Simulation summary

PBE gives the (100) surface of Ni5Ag2 (C2/m) (5.1 Å film) a density of states within about 0.2 eV of the Fermi energy of 1.228 states/eV per atom, a spin polarization near the Fermi level of -68.90 % and a largest atomic spin magnetic moment of 0.705 μB.
SevenNet-0 (machine-learned potential) predicts that tetragonal Au1 Co1 (P4/mmm, #123) (remark: doubtful: the cell and its end members may not have kept one structure) has a mixing energy relative to Au and Co in the Fm3̄m structure of 331.2 meV per atom.
rev-vdW-DF2 gives As substituting for Ge in WGeSi (I4mm) (1 in 9) (remark: doubtful: it includes the strain energy of another functional's geometry) a substitutional energy of 0.32 eV.
r²SCAN predicts that marcasite-type FeSe2 (Pnnm) has a cell volume per atom of 16.5 Å3/atom. Experiment gives it a volume of 16.51 Å³/atom (148 K, diffraction).
WC predicts that cubic Al1 Ga3 P4 (P4̄3m, #215) has a calculated energy gap of 1.49 eV.
PBE gives a neutral Sb monovacancy (site 3 of 5) in monoclinic Al1 Ga4 Sb5 (Cm, #8) (30-site supercell) (remark: doubtful) a net μ_spin per cell of 0.333 μB and a largest atomic spin magnetic moment of 0.031 μB.
LDA predicts that a sheet of ScSbSe2Te (remark: doubtful) has a VBM depth below vacuum of 6.38 eV.
LDA gives Ti incorporated on the Al sublattice in hexagonal Al1 B1 N1 P1 (P6̄m2, #187) (25% Ti-doped, at a (0001) biaxial strain of +1.5% (ordered structure's axes)) (remark: doubtful) a net μ_spin per cell of 0.153 μB and a largest atomic spin magnetic moment of 0.015 μB.
PBEsol gives orthorhombic Li2 Ru1 Sb2 (Cmcm, #63) a heat of formation of -0.18 eV atom⁻¹.
WC gives a nanosheet of In2 Se1 Te1 (remark: doubtful) a VBM depth below vacuum of 5.43 eV.
vdW-DF2 predicts that the hexagonal Cl3 Cs1 Ni1(112̄0) surface (P6₃/mmc, #194) (7.1 Å thin film) has a conduction band minimum below the vacuum level of 4.24 eV.
HSE06 predicts that a neutral N monovacancy (3-fold site) in orthorhombic Al2 In1 N3 (Cmc2₁, #36) (48-site supercell) (remark: doubtful) has a net μ_spin per cell of 0.500 μB and a largest atomic spin magnetic moment of 0.014 μB.
HSEsol gives the tetragonal Bi2 O2 Se1(101) surface (I4/mmm, #139) (7.5 Å thin film) a calculated energy gap of 2.46 eV.
PBEsol gives the orthorhombic As1 Mn1(100) surface (Pnma, #62) (8.1 Å thin film) a density of states within about 0.2 eV of the Fermi energy of 0.610 states/eV per atom, a spin polarization near the Fermi level of -19.13 % and a largest atomic spin magnetic moment of 3.078 μB.
MACE-MPA-0 (machine-learned potential) predicts that a neutral native Ge interstitial in rhombohedral Ge2 Si1 Sn1 (R3m, #160) (relative to the pure elements, supercell of 28 atoms) has a ΔE_f of 2.15 eV.
r²SCAN gives the (110) surface of YSc3InN5 (I4mm) (6.9 Å film) a specific surface energy of 1.12 J/m².